Compound  Symmetry  Case  Theory  Remark  Result  experiment
RbAu4In6  No. 187  -  GGA-PBEsol  -  DOS within ~0.4 eV of EF 0.333 states/eV per atom  -
WNbP2Br2  P-6m2  -0.8% biaxial strain in the (0001) plane  rev-vdW-DF2  -  lattice strain Δd/d0 of the (0001) planes 0.533 %  -
LaCoP3  No. 12  -  GGA-PBEsol  -  total magnetic moment per atom 0.1 μB/atom  -
ScMn6Sn6  P6/mmm  spins ferromagnetic  optB86b-vdW  -  DOS within ~0.4 eV of EF 0.552 states/eV per atom; spin polarization near the Fermi level -15.08 %; max. atomic spin moment ms 2.244 Bohr magnetons  ScMn6Sn6 (P6/mmm): ordered moment 2.15 μB (powder, for Mn, 2 K, neutron diffraction)
RuCoIrSi6  I4mm  -  GGA-PBEsol  -  atomic volume 14 A^3/atom  -
Si2GeO6  C222  -1.6% biaxial strain in the (001) plane  GGA-PBEsol  -  atomic volume 14 A^3/atom  -
HCdOCl  No. 186  -  HSE06@PBE  -  calculated minimum vertical band gap 3.838 eV  -
Zn2CrGe2  No. 44  -  WC  -  total magnetic moment per atom 0.4 μB/atom  -
D03 Fe3Ga  No. 225  spins alternating (110) planes  GGA-PBEsol  -  DOS within ~0.4 eV of EF 1.137 states/eV per atom; max. atomic spin moment ms 2.270 Bohr magnetons; energy relative to the ferromagnetically initialized state 120.0 meV per Fe atom  Fe3Ga (Fm-3m): ordered moment 2.18 μB (for Fe, 298 K, site D)
VWSe2Te2  No. 156  on the lattice of TaWSe2Te2  rev-vdW-DF2  -  calculated E_gap 0.0 eV  -
pyrite IrO2  -  +2% biaxial strain in the (111) plane  GGA-PBEsol  -  lattice constant a 4.904 Å; calculated density 12.64 g cm⁻³; average nearest-neighbor distance 1.994 Å; shortest Ir–neighbor distance in the first coordination shell 1.984 Å; maximum distance from Ir to its first-shell neighbors 2.028 Å; lattice strain Δd/d0 of the (111) planes -1.482 %  unstrained IrO2 (tetragonal, P42/mnm): density 11.7 g/cm³ (298 K)
CdIn4As4O  No. 160  -  GGA-PBE  without LO-TO splitting  highest optical phonon frequency at Γ 479 cm⁻¹  -
monoclinic ZrO2  -  -  LDA  -  atomic volume 11 A^3/atom  volume 11.74 Å³/atom (diffraction)
Mg2SnSe3  No. 71  -  GGA-PBEsol  doubtful  static dielectric constant ε0 47  -
Ru2CoPdSi8  R3m  at 9 GPa  WC  -  DOS within ~0.4 eV of EF 0.336 states/eV per atom  -
Mg2ZnO3  No. 164  -2.4% biaxial strain in the (0001) plane  r²SCAN  -  E_strain 13.99 meV atom⁻¹; average in-plane stress (tensile positive) -10.32 GPa  -